DFT results

According to DFT-PBE, TiSiN2O in Cm, #8 has a density of 2.990 g/cm³, a mean distance to the nearest neighbour of 1.731 Å, a lattice constant a of 5.364 Å, a lattice constant b of 9.617 Å, a lattice constant c of 5.238 Å and a β of the conventional cell of 99.60 °.

At the DFT-PBEsol level, CdAgZn2 in Fm-3m shows a density of 9.060 g/cm³, a mean distance to the nearest neighbour of 2.754 Å, a mean distance from Ag to its 8 nearest neighbours of 2.754 Å and a mean distance from Cd to its 8 nearest neighbours of 2.754 Å.

According to DFT-PBE, Al2InScN4 in Pm, #6 has a density of 4.399 g/cm³, a mean distance to the nearest neighbour of 1.957 Å, a lattice constant a of 5.201 Å, a lattice constant b of 3.314 Å, a lattice constant c of 5.908 Å and a β of the conventional cell of 90.16 °.

At the PBE+D3(BJ) level, Al4B4N4SbAs3 in P-6m2, #187 shows a density of 3.644 g/cm³, a mean distance to the nearest neighbour of 1.898 Å, a lattice constant a of 6.616 Å, a lattice constant c of 6.656 Å, a mean distance from As to its 3 nearest neighbours of 1.876 Å and a mean distance from Sb to its 3 nearest neighbours of 2.015 Å.

According to DFT-PBE, NbTa2Si9C12 in P31m, #157 has a density of 5.123 g/cm³, a mean distance to the nearest neighbour of 1.926 Å, a lattice constant a of 5.479 Å, a lattice constant c of 10.62 Å, a mean distance from Ta to its 4 nearest neighbours of 2.073 Å and a mean distance from Nb to its 4 nearest neighbours of 2.089 Å.

At the PBE+D3(BJ) level, LiBi4Sb4InTe14 in P2/m shows a density of 7.120 g/cm³, a mean distance to the nearest neighbour of 3.004 Å, a lattice constant a of 7.468 Å, a lattice constant b of 4.326 Å, a lattice constant c of 23.32 Å and a β of the conventional cell of 90.13 °.

According to DFT-PBEsol, SnHfGe4Si2O16 in C2/m, #12 has a density of 6.412 g/cm³, a mean distance to the nearest neighbour of 1.868 Å, a lattice constant a of 8.877 Å, a lattice constant b of 5.833 Å, a lattice constant c of 10.01 Å and a β of the conventional cell of 115.9 °.

According to DFT-PBEsol, VAl3O6 in R-3, #148 has a density of 4.255 g/cm³, a mean distance to the nearest neighbour of 1.869 Å, a lattice constant a of 4.805 Å, a lattice constant c of 26.69 Å and a mean distance from V to its 6 nearest neighbours of 2.006 Å.

According to DFT-PBEsol, CrTi7CN3 in C2, #5 has a density of 5.030 g/cm³, a mean distance to the nearest neighbour of 2.000 Å, a lattice constant a of 5.789 Å, a lattice constant b of 8.680 Å, a lattice constant c of 5.799 Å and a β of the conventional cell of 91.95 °.

According to DFT-r2SCAN, PbSnGe2Si2 in Cm, #8 has a density of 5.554 g/cm³, a mean distance to the nearest neighbour of 2.481 Å, a lattice constant a of 13.91 Å, a lattice constant b of 4.196 Å, a lattice constant c of 11.97 Å and a β of the conventional cell of 115.5 °.

At the DFT-PBEsol level, ordered Ge1.5Sn1.5N4 in P-6, #174 shows a density of 5.723 g/cm³, a mean distance to the nearest neighbour of 1.904 Å, a lattice constant a of 8.415 Å, a lattice constant c of 3.246 Å and a mean distance from Sn to its 4 nearest neighbours of 2.026 Å.

According to DFT-PBEsol, MoAs2 in C2/m, #12 has a density of 8.195 g/cm³, a mean distance to the nearest neighbour of 2.536 Å, a lattice constant a of 9.051 Å, a lattice constant b of 3.280 Å, a lattice constant c of 7.682 Å and a β of the conventional cell of 119.1 °. In the lab, it shows a = 9.062, b = 3.296, c = 7.715 Å (monoclinic OsGe2-type, C12/m1 setting, powder XRD, on the paper's own axes).